zinc-blende cadmium selenide (space group F-43m, cubic) | r2SCAN+rVV10 | G-modulus 14 GPa | elastic modulus (E) 40 GPa [measured: CdSe (F-43m): Young's modulus = 53 GPa (film, on GaSb (211)B substrate, nanoindentation); CdSe (P63mc): shear modulus = 15.29 GPa (polycrystal, 295 K, from pulse-echo speeds of sound)]
rhombohedral ZrB (zirconium monoboride) (space group R-3m, rhombohedral) | r2SCAN | G-modulus 92 GPa | elastic modulus (E) 231 GPa
hexagonal HfTi₃ (space group P6₃/mmc, hexagonal) | r2SCAN | G-modulus 53 GPa | elastic modulus (E) 137 GPa
orthorhombic Zn₂PN₃ (space group Cmc2₁, orthorhombic) | r2SCAN | G-modulus 105 GPa | elastic modulus (E) 266 GPa
tetragonal MgHgSn₂P₄ (space group I-4, tetragonal) | r2SCAN | G-modulus 31 GPa | elastic modulus (E) 79 GPa
trigonal CaMg₅As₄ (space group P-3m1, trigonal) | r2SCAN | G-modulus 32 GPa | elastic modulus (E) 81 GPa
orthorhombic MoFeP (space group Pnma, orthorhombic) | r2SCAN | G-modulus 154 GPa | elastic modulus (E) 390 GPa
triclinic LiSnSe₂ (space group P-1, triclinic) | r2SCAN | G-modulus 8 GPa | elastic modulus (E) 20 GPa
ZnTe (space group F-43m) | r2SCAN+rVV10 | G-modulus 25 GPa | elastic modulus (E) 65 GPa [measured: shear modulus = 23.4 GPa, Young's modulus = 64 GPa (zincblende, isotropic polycrystal average)]
Mo2N (space group I41/amd) | r2SCAN | G-modulus 94 GPa | elastic modulus (E) 257 GPa [measured: Mo2N (fcc, Fm-3m): Young's modulus = 401 GPa (film, nanoindentation)]
orthorhombic NaCaSi₂ (space group Cmcm, orthorhombic) | r2SCAN | G-modulus 23 GPa | elastic modulus (E) 57 GPa
phoenicochroite (basic lead chromate) | r2SCAN+rVV10 | G-modulus 19 GPa | elastic modulus (E) 49 GPa